## elemental lithium (Li) (space group #229)
r2SCAN results
DOS within ~0.2 eV of EF: 0.436 states/eV per atom
average vF: 9.322 10⁵ m/s
direction-averaged ωp: 6.954 eV
(ρλ)_avg over directions: 9.689 10⁻¹⁶ Ω m²
experiment: plasma energy 6.4 eV (Drude fit to optical data)

## AlB2-type scandium diboride
PBE results
DOS within ~0.2 eV of EF: 0.309 states/eV per atom
average vF: 5.969 10⁵ m/s

## rhombohedral Sb (space group R-3m), +0.5% uniaxial strain along [1-100]
PBE+D3(BJ) results
remark: doubtful
DOS within ~0.2 eV of EF: 0.090 states/eV per atom

## vanadium(II) selenide (VSe) (space group #194)
LDA results
remark: not the ground state
DOS within ~0.2 eV of EF: 1.149 states/eV per atom
spin polarization around the Fermi energy: 37.65 %
highest spin moment of any atom: 1.413 μB

## C54-titanium disilicide, +1.5% strain along [010], no Poisson relaxation
r2SCAN results
DOS within ~0.2 eV of EF: 0.346 states/eV per atom
direction-averaged ωp: 5.322 eV
(ρλ)_avg over directions: 11.94 10⁻¹⁶ Ω m²
ΔE vs. the undeformed cell: 3.042 meV per atom
uniaxial stress (+ tensile, − compressive): 4.601 GPa
experiment: unstrained TiSi2 (Fddd): plasma energy 4.2 eV (Drude fit to optical constants)

## Ag2BC2 (space group #139)
r2SCAN results
DOS within ~0.2 eV of EF: 0.334 states/eV per atom
direction-averaged ωp: 4.812 eV
Drude ħω_p (ab-plane component): 5.847 eV
intraband plasma energy for polarisation parallel to the c axis: 1.043 eV
(ρλ)_avg over directions: 12.69 10⁻¹⁶ Ω m²
ab-plane ρ × λ: 8.581 10⁻¹⁶ Ω m²

## C15 YNi2
PBE results
remark: doubtful
DOS within ~0.2 eV of EF: 0.543 states/eV per atom

## AlB2-type yttrium diboride
LAK results
DOS within ~0.2 eV of EF: 0.272 states/eV per atom
average vF: 6.585 10⁵ m/s